Formula	Space group	Case	experimental value	Functional	Remark	Result
hexagonal Gd2O3	P-3m1	+1% biaxial strain in the (10-10) plane	-	PBEsol	-	largest local spin magnetic moment μ_spin 6.778 μ_B; E_strained − E_unstrained 0.989 meV per atom; average in-plane normal stress (+ tensile, − compressive) 1.314 GPa
Mo3Ni2O8	No. 186	(0001) biaxial strain, ε = -2%	unstrained Mo3Ni2O8 (hexagonal, polar honeycomb M2Mo3O8 type, P63mc): ordered moment 1.47 μB (single crystal, for Ni, 2 K, single-crystal neutron diffraction)	HSE06	doubtful: a label or description may not fit the structure that was computed	largest local spin magnetic moment μ_spin 1.722 μ_B
Co2Ag5S4Br	No. 44	-	-	r²SCAN	-	largest local spin magnetic moment μ_spin 2.011 μ_B
double perovskite CoFeLa2O6	No. 148	-0.75% uniaxial strain parallel to [0001]	-	B3PW91	-	largest local spin magnetic moment μ_spin 4.071 μ_B